Computed values

orthorhombic beryllium silicon nitride(010) slab, atoms: as cut; DD-RSH-CAM, as a correction to r2SCAN+rVV10; DD-RSH-CAM ionization potential: 7.41 eV; E_vac − E_CBM (DD-RSH-CAM): -0.09 eV
cadmium telluride(110) slab; DD-RSH-CAM, as a correction to r2SCAN+rVV10; DD-RSH-CAM ionization potential: 5.93 eV; E_vac − E_CBM (DD-RSH-CAM): 3.96 eV [lab value: ionisation energy = 5.78 eV ((110) face); CdTe (cubic, F-43m): electron affinity = 4.28 eV]
GaMg₂AgSe₄(110) slab (I4̄2m, #121), atoms: as cut, against: ZnSe; DD-RSH-CAM, as a correction to r2SCAN (remark: from the mean of two faces 1.0 eV apart); DD-RSH-CAM ionization potential: 6.09 eV; E_vac − E_CBM (DD-RSH-CAM): 2.92 eV